compound	space group	system	functional	remark	result	expt.
ordered HgS0.5Te0.5	P-4m2, #115	-	GGA-PBEsol	-	density 7.776 g/cm³; mean distance to the nearest neighbour 2.642 Å; lattice constant a 4.397 Å; lattice constant c 6.194 Å; mean distance from the Hg site to its 4 nearest neighbours 2.693 Å	-
half-Heusler magnesium silver antimonide	-	-	LAK	-	density of states within about 0.4 eV of the Fermi level 0.122 states/eV per atom	-
AgZn	Fd-3m, #227	-	LDA	-	volume 14.8 Å³ per atom	AgZn (Pm-3m): volume = 15.72 Å³/atom (diffraction)
ordered Sc0.5Al0.5N	P-4m2, #115	-	GGA-PBEsol	-	hole mass (harmonic mean over directions) 1.862 m_e	-
antifluorite Li2Te	Fm-3m	-	LDA	-	hole mass (harmonic mean over directions) 0.450 m_e	-
ZrNbSi	P3m1, #156	-	r²SCAN	without LO-TO splitting	top optical phonon 402 cm⁻¹	-
W3Ag	Pm-3m	-	WC	-	energy of formation 0.51 eV per atom	-
ordered Cs0.25K0.75Br	Pm-3m, #221	-	GGA-PBE	doubtful	hole mass (harmonic mean over directions) 1.296 m_e	-
ordered Mo0.5W0.5C	P-3m1, #164	-	PET-OMat-S (machine-learned potential)	-	energy of formation 0.01 eV per atom	-
BeCdSSe	P3m1, #156	under biaxial strain of -0.75% in the (0001) plane	MACE-MPA-0 (machine-learned potential)	-	volume 21.2 Å³ per atom	-
periclase (magnesium monoxide)	-	under biaxial strain of -0.5% in the (001) plane	GGA-PBEsol	-	density 3.596 g/cm³; mean distance to the nearest neighbour 2.098 Å; shortest distance from O to its first shell of neighbours 2.098 Å; longest distance from O to its first shell of neighbours 2.115 Å; strain normal to the (001) plane 0.314 %	unstrained MgO (Fm-3m): density = 3.58 g/cm³ (Irtran 5)
LuAl2	Fd-3m, #227	in the LaAl2 lattice	r²SCAN	-	electron-phonon coupling constant λ 0.477; electrons' mean free path at 300 K 5.846 nm	-
body-centered tetragonal indium metal	-	under biaxial strain of +1.5% in the (001) plane	GGA-PBEsol	-	density 7.373 g/cm³; mean distance to the nearest neighbour 3.274 Å; strain normal to the (001) plane -1.940 %	unstrained In (distorted ccp, I4/mmm): density = 7.31 g/cm³
K2CuBr4	P4/mmm, #123	-	GGA-PBEsol	-	lowest optical phonon at the zone centre (negative if imaginary) 46.73 cm⁻¹	-
wurtzite beryllium monoxide	-	pressure: 3 GPa	WC	-	mean electron mass 0.55 electron masses	-
B2 cobalt monoaluminide	Pm-3m, #221	-	GGA-PBEsol	-	density of states within about 0.2 eV of the Fermi level 0.488 states/eV per atom; mean Fermi velocity 3.032 10⁵ m/s; shear modulus (Hill average) 120.0 GPa; Young's modulus (Hill average) 298.9 GPa; elastic constant C11 305.1 GPa; elastic constant C12 141.4 GPa	Young's modulus = 300 GPa (B2, 250 K)
WRuSi	F-43m, #216	-	GGA-PBEsol	-	volume 16.0 Å³ per atom	-
BaAu2	P6/mmm	-0.5% biaxial strain in the (10-10) plane	MACE-MPA-0 (machine-learned potential)	-	energy relative to the unstrained cell 0.225 meV/atom; mean in-plane stress, positive in tension -0.245 GPa	-
SrSn3Te4	Pm-3m, #221	-	GGA-PBEsol	-	volume 32.5 Å³ per atom	-
fluorite-type cobalt disilicide	-	pressure: 20 GPa	GFN1-xTB (tight binding)	-	volume 12.5 Å³ per atom	CoSi2 (Fm-3m) at ambient pressure: volume = 12.87 Å³/atom (diffraction)
NaCl-type caesium hydride	-	-	GGA-PBEsol	-	volume 30.5 Å³ per atom	volume = 32.40 Å³/atom (diffraction)
YScGaN3	P3m1, #156	in the YScInN3 lattice	PBE0	-	calculated smallest direct gap 3.694 eV	-
MoAg2	Immm, #71	in the MoPt2 lattice	GGA-PBEsol	-	calculated band gap 0.00 eV	-
ZnSiO3	R-3c	-	MACE-MPA-0 (machine-learned potential)	-	bulk modulus 106 GPa	ZnSiO3 (high-pressure P21/c clinopyroxene): bulk modulus = 68 GPa (high-pressure phase, K0 referred to zero pressure)
Y3TiN4	Pm-3m, #221	-	PET-OMAD-S (machine-learned potential)	-	bulk modulus 170 GPa	-
hexagonal close-packed titanium	-	under biaxial strain of -0.8% in the (0001) plane	GGA-PBEsol	-	lowest optical phonon at the zone centre (negative if imaginary) 125.1 cm⁻¹; resistivity from phonons at 300 K (in the basal plane) 46.92 μΩ cm; resistivity from phonons at 300 K (along c) 43.56 μΩ cm; electron-phonon coupling constant λ 0.558; electrons' mean free path at 300 K 2.829 nm	unstrained Ti (P63/mmc): resistivity = 48 μΩ cm (single crystal, along c, 273 K), electron–phonon coupling constant = 0.38 (empirical, from tunnelling, Tc and specific heat); unstrained Ti (hexagonal, P63/mmc): resistivity = 45.4 μΩ cm (single crystal, in the basal plane, 298 K)
NaSnP	P6_3mc, #186	-	PET-OMAD-S (machine-learned potential)	-	bulk modulus 30 GPa	-
β-elemental tin	-	under biaxial strain of +4.5% in the (001) plane	SevenNet-0 (machine-learned potential)	without LO-TO splitting	top optical phonon 60 cm⁻¹	Sn (β-Sn, I41/amd): highest zone-centre phonon = 126.6 cm⁻¹ (Γ5 mode, zero-pressure value of fit to pressure data, Raman spectroscopy)
ordered Ga0.5Al0.5N	R3m, #160	-	vdW-DF-cx	-	hole mass (harmonic mean over directions) 0.507 m_e	-
RhRu3	P-6m2, #187	-	MACE-MPA-0 (machine-learned potential)	-	bulk modulus 337 GPa	-
CsBiSe2	R-3m, #166	-	GGA-PBEsol	-	shear modulus (Hill average) 19.16 GPa; Young's modulus (Hill average) 48.61 GPa; elastic constant C11 60.20 GPa; elastic constant C12 16.78 GPa; elastic constant C13 24.77 GPa	-
NiAs-type IrSn	P6_3/mmc, #194	-	GGA-PBEsol	-	resistivity times mean free path, ρλ (in the basal plane) 9.848 10⁻¹⁶ Ω m²; resistivity times mean free path, ρλ (along c) 14.31 10⁻¹⁶ Ω m²	-